{"formula": "HfVB2", "sg": "P4/mmm, tetragonal", "xc": "SevenNet-0 (machine-learned potential)", "mean atomic volume [Å3/atom]": 12}
{"formula": "SrGa4", "sg": "I4/mmm, tetragonal", "xc": "WC", "mean atomic volume [Å3/atom]": 21, "experiment": "volume 21.19 Å³/atom (diffraction)"}